Calculated properties

At the r2SCAN level, Ba2CrMn2P2O2 (I4/mmm) shows a formation energy from the elements of -1.70 eV/atom.
According to r2SCAN+rVV10, alpha-boron oxide (No. 152) has a shear elastic modulus of 58 GPa and a Young's modulus E of 131 GPa. When B2O3 (amorphous) is measured, the shear modulus is 6.9 GPa and the Young's modulus is 17 GPa.
At the HSE06 level, Ga2GeSi2Te3 (No. 160) shows a calculated band-gap energy of 0.00 eV.
According to r2SCAN+U, KSr2Ni2O6 (No. 139) (remark: the magnetic order is undecided) has a net magnetic moment μ of 0.09 μ_B/atom.
According to r2SCAN, ordered Sc0.75In0.25N (No. 194) has a formation energy from the elements of -1.53 eV/atom.
At the r2SCAN level, thorium monocarbide (ThC) (No. 189) shows a volumetric mass density of 10.92 g/cc, an E_hull (compound itself excluded from the hull) of 338 meV atom⁻¹, a cohesive energy per atom of 6.85 eV/atom and a N(E_F) of 0.48 per eV per atom. As measured, ThC (Fm-3m) has a density of 10.64 g/cm³ (X-ray density) and a cohesive energy of 1435 kJ/mol (heats of formation).
According to G₀W₀@HSE06, ordered Mg0.75Cd0.25Te (No. 215) has a lowest direct QP gap from one-shot GW starting from HSE06 of 3.48 eV and an E_g^dir − E_g (HSE06+G0W0) of 0.00 eV. In experiments on Mg0.75Cd0.25Te (alloy, F-43m), the band gap is 2.8 eV (film).
At the r2SCAN level, LaMg3N3 (No. 166) shows a cell volume per atom of 14.3 Å3/atom.
At the r2SCAN level, the (100) surface of MnRu2O6 (P42/mnm) shows a surface energy per unit area of 1.58 J/m2.
At the r2SCAN+rVV10 level, ZrSnS4 (No. 164) shows a net magnetic moment μ of 0.00 μ_B/atom.
According to r2SCAN, Ba2BiSbO6(311) surface (No. 225) has a surface energy per unit area of 0.96 J/m2.
At the r2SCAN level, Hf2GeN4 (Cmmm) shows a formation energy from the elements of -1.01 eV/atom.
At the r2SCAN level, PdRuMoO6 (No. 1) (remark: the magnetic order is undecided) shows a maximum on-site magnetic moment of 0.91 Bohr magnetons and an abs(P(E_F)) of 8 %.
At the r2SCAN+rVV10 level, Y2Rh3AuHg2 (Cmmm) shows a formation energy from the elements of -0.62 eV/atom.
According to r2SCAN+rVV10, Sn2Ge2Sb5 (No. 164) has a cell volume per atom of 30.1 Å3/atom.
According to r2SCAN, Y2PtAl (No. 38) has a formation energy from the elements of -0.89 eV/atom.